First-principles data

## HfSSe, 2D sheet, uniaxial ε = +0.8% along the shortest lattice translation
DFT-HSE06 results
theoretical direct gap Eg,dir: 1.549 eV

## hexagonal diamond silicon, -0.75% (0001) biaxial strain
MACE-MPA-0 (machine-learned potential) results
remark: without LO-TO splitting
highest-frequency Γ mode without LO–TO splitting: 429 1/cm
measured: unstrained Si (4-layer polytype, P63/mmc): highest zone-centre phonon = 516 cm⁻¹ (powder, Raman at room temperature)